Simulation summary

samarium iron silicide SmFe₁₀Si₂ in Immm by r²SCAN (remark: 4f moments left out) -> maximum local magnetic moment 2.86 μ_B, saturation magnetic polarisation Js 1.67 T, absolute spin polarisation at the Fermi level 37 %, energy gain of the FM state over the most stable alternative spin configuration 177 meV per magnetic atom [experimental value: SmFe10Si2 (ThMn12 type, I4/mmm): saturation moment per atom = 1.18 μB (293 K)]
AcTaO4 in C2/c by r²SCAN -> bulk modulus B0 103 GPa
CsScGeSe₄ in I-4, gap: G0W0, wavelength: 589, thickness: 500 by r²SCAN with independent particles and G0W0's gap, at long wavelengths -> static refractive index in the independent-particle approximation 2.12, long-wavelength birefringence in the independent-particle approximation 0.118
In2AlTe3 in C2/m by HSE06 -> theoretical Eg^dir 1.61 eV
iron phosphate in P-42c by r²SCAN+U -> mean atomic volume 13.1 Å³/atom [experimental value: FePO4 (P3121): volume = 13.73 Å³/atom (diffraction)]
ZnCo3O4 in I-42m by r²SCAN+U -> bulk modulus B0 146 GPa
MnAl2Sn in Cmcm by r²SCAN -> mean atomic volume 17.9 Å³/atom
cobalt aluminum sulfide Co₂Al₂S₅ in P-3m1 by r²SCAN+rVV10 -> magnetic moment per atom 0.00 μ_B/atom
titanium niobium carbide Ti₂Nb₃C in P-1 by r²SCAN -> mean atomic volume 15.6 Å³/atom
NaCa6Ni3O12 in C2 by r²SCANh (remark: the magnetic order is undecided) -> maximum local magnetic moment 0.93 μ_B, saturation magnetic polarisation Js 0.05 T, energy gain of the FM state over the most stable alternative spin configuration 0.0 meV per magnetic atom
La6MnTe2 in P-62m by r²SCAN -> magnetic moment per atom 0.02 μ_B/atom
Hf-Fe compound HfFe in Cmcm by r²SCAN with spin-orbit coupling, self-consistent -> MAE per unit volume K in r2SCAN with self-consistent spin-orbit coupling 1.44 MJ/m³, magnetocrystalline anisotropy energy (MAE) per magnetic atom from self-consistent r²SCAN calculations 0.301 meV